half-Heusler ZrCoBi: theory against experiment

Transverse speed of sound
- calculated, MACE-MPA-0 (machine-learned potential): 2.591 km/s
- calculated, r2SCAN: 2.634 km/s
- calculated, PBEsol: 2.595 km/s
- calculated, PET-OMAD-S (machine-learned potential): 2.53 km/s
- experiment: 2.558 km/s (polycrystal, 295 K, ultrasonic speeds of sound)

Lattice thermal conductivity at 300 K
- calculated, PET-OMat-S (machine-learned potential): 15.96 W/(m K)
- calculated, Boltzmann equation in r2SCAN: 17.2 W/(m K)
- calculated, PET-MAD-S 1.6 (machine-learned potential): 15.36 W/(m K)
- calculated, r2SCAN: 17.55 W/(m K)
- calculated, PBEsol: 17.66 W/(m K)
- experiment: 16.2 W/(m K) (thermal conductivity, polycrystal, 98.1% dense, 295 K, less the electrons' part, laser flash)
- experiment: 9 W/(m K) (thermal conductivity, polycrystal, 295 K, less the electrons' part)
- experiment: 8.9 W/(m K) (thermal conductivity, polycrystal, 295 K, less the electrons' part, laser flash)

Poisson's ratio
- calculated, MACE-MPA-0 (machine-learned potential): 0.306
- calculated, PET-OMAD-S (machine-learned potential): 0.272
- calculated, r2SCAN: 0.27
- calculated, PBEsol: 0.278
- experiment: 0.278 (polycrystal, 295 K, ultrasonic speeds of sound)

Mean speed of sound
- calculated, r2SCAN: 2.93 km/s
- experiment: 2.8 km/s (polycrystal)
- experiment: 2.849 km/s (polycrystal, 295 K, ultrasonic speeds of sound)

Debye temperature
- calculated, PET-OMAD-S (machine-learned potential): 312.7 K
- calculated, MACE-MPA-0 (machine-learned potential): 317.9 K
- calculated, PBEsol: 321 K
- calculated, r2SCAN: 323 K
- experiment: 314 K (polycrystal, 295 K, from elastic constants, ultrasonic speeds of sound)

Lattice constant a
- calculated, PBEsol: 6.14 Å
- calculated, r2SCAN: 6.184 Å
- calculated, PBE: 6.223 Å
- experiment: 6.174 Å (polycrystal, X-ray diffraction)

Longitudinal speed of sound
- calculated, PET-OMAD-S (machine-learned potential): 4.519 km/s
- calculated, MACE-MPA-0 (machine-learned potential): 4.903 km/s
- calculated, r2SCAN: 4.71 km/s
- calculated, PBEsol: 4.687 km/s
- experiment: 4.613 km/s (polycrystal, 295 K, ultrasonic speeds of sound)